{"formula": "W3CrO12", "sg": "Pmm2", "xc": "PBEsol", "volume [Å^3/atom]": 13}
{"formula": "TaNbSSe3", "sg": "P3m1", "case": "-1.5% biaxial strain in the (0001) plane", "xc": "PBE+D3(BJ)", "volume [Å^3/atom]": 20}
{"formula": "K3BiNb2O9", "sg": "#99", "case": "biaxial ε_∥ = +3.6%, (001) plane", "xc": "PBE", "volume [Å^3/atom]": 15}
{"formula": "GaAl3PAs3", "sg": "R3m", "xc": "PBE", "volume [Å^3/atom]": 23}
{"formula": "zirconium(IV) selenide", "sg": "#164", "case": "ε_[11-20] = -3%, uniaxial", "xc": "PBE+D3(BJ)", "volume [Å^3/atom]": 24}
{"formula": "MgZnO2", "sg": "#156", "xc": "PBE", "volume [Å^3/atom]": 12}
{"formula": "CoNi", "sg": "#123", "case": "biaxial ε_∥ = -0.75%, (001) plane", "xc": "MACE-MPA-0 (machine-learned potential)", "volume [Å^3/atom]": 11}
{"formula": "Hf2N2O", "sg": "#36", "xc": "PBEsol", "volume [Å^3/atom]": 20}
{"formula": "Sc2GeSiO7", "sg": "#8", "xc": "LDA", "volume [Å^3/atom]": 12}
{"formula": "trigonal tellurium", "xc": "PBE+D3", "volume [Å^3/atom]": 34, "experiment": "volume = 33.94 Å³/atom (diffraction)"}
{"formula": "SnGeSi10", "sg": "#8", "xc": "PBE", "volume [Å^3/atom]": 22}
{"formula": "Cd4HgSe5", "sg": "#186", "xc": "Stillinger-Weber (force field)", "volume [Å^3/atom]": 28}
{"formula": "RuCuAl12", "sg": "#38", "xc": "PBE", "volume [Å^3/atom]": 16}
{"formula": "IrAg3", "sg": "#65", "case": "at 4 GPa", "xc": "MACE-MPA-0 (machine-learned potential)", "volume [Å^3/atom]": 16}
{"formula": "Sb8Te9", "sg": "#166", "xc": "LDA", "volume [Å^3/atom]": 31, "experiment": "volume = 31.85 Å³/atom (293 K, diffraction)"}
{"formula": "Re2SSeTe2", "sg": "#156", "xc": "rev-vdW-DF2", "volume [Å^3/atom]": 22}
{"formula": "NaLiGe2Ta2O10", "sg": "#5", "case": "at 8 GPa", "xc": "PBEsol", "volume [Å^3/atom]": 11}
{"formula": "HfTi3N4", "sg": "#166", "xc": "PET-MAD-S 1.6 (machine-learned potential)", "volume [Å^3/atom]": 10}
{"formula": "cubic calcium metastannate", "xc": "PBE", "volume [Å^3/atom]": 13, "experiment": "volume = 10.97 Å³/atom (diffraction)"}
{"formula": "zinc-blende CdS", "sg": "F-43m", "xc": "PET-OMAD-S+D3(BJ) (machine-learned potential)", "volume [Å^3/atom]": 24, "experiment": "volume = 24.81 Å³/atom (diffraction)"}
{"formula": "Si2N2O", "sg": "Cmc21", "xc": "PBEsol+D3", "volume [Å^3/atom]": 12, "experiment": "volume = 11.81 Å³/atom (diffraction)"}
{"formula": "Ti2SiV", "sg": "#123", "xc": "PBEsol", "volume [Å^3/atom]": 14}
{"formula": "Cu2SSe", "sg": "P3m1", "case": "+0.75% biaxial strain in the (0001) plane", "xc": "LDA", "volume [Å^3/atom]": 17}
{"formula": "In2Al5P7", "sg": "#119", "xc": "SevenNet-l3i5 (machine-learned potential)", "volume [Å^3/atom]": 22}
{"formula": "Cu2InAlSe4", "sg": "I-4", "xc": "BLYP+D3", "volume [Å^3/atom]": 23}
{"formula": "AlB4N5", "sg": "#8", "case": "at 12 GPa", "xc": "rev-vdW-DF2", "volume [Å^3/atom]": 8}
{"formula": "Zn2InAlO5", "sg": "#194", "xc": "LDA", "volume [Å^3/atom]": 11}
{"formula": "CuTlSe2", "sg": "I-42d", "case": "-2.25% biaxial strain in the (110) plane", "xc": "PBEsol", "volume [Å^3/atom]": 25, "experiment": "unstrained CuTlSe2 (I-42d): volume = 24.81 Å³/atom (diffraction)"}
{"formula": "anatase-type zirconium(IV) oxide", "xc": "PBE", "volume [Å^3/atom]": 15, "experiment": "ZrO2 (P21/c): volume = 11.72 Å³/atom (diffraction)"}
{"formula": "BiSbSe3", "sg": "#160", "case": "biaxial ε_∥ = +0.5%, (0001) plane", "xc": "PET-OMAD-S+D3(BJ) (machine-learned potential)", "volume [Å^3/atom]": 26}
{"formula": "SrCaZr2O6", "sg": "#121", "xc": "PBEsol", "volume [Å^3/atom]": 13}
{"formula": "Ba2TiSnO6", "sg": "Amm2", "case": "+1% uniaxial strain along [001]", "xc": "PBE", "volume [Å^3/atom]": 14}